DFT results

compound & space group & functional & calculated band gap E$_{g}$ [eV] & expt. \\
\hline
SrRhAl & P4/nmm & r²SCAN & 0.0 & - \\
ilmenite-type MgGeO3 & R-3 & DD-RSH-CAM with spin-orbit coupling & 7.7 & MgGeO3 (Pbca): optical gap = 5.68 eV (polycrystal, 295 K, diffuse reflectance) \\
BiNi$_{2}$AlO$_{6}$ & Imma & r2SCAN+U+rVV10 & 0.1 & - \\
PbHg2F6 & Cmce & GW (G₀W₀@r2SCAN) & 3.8 & - \\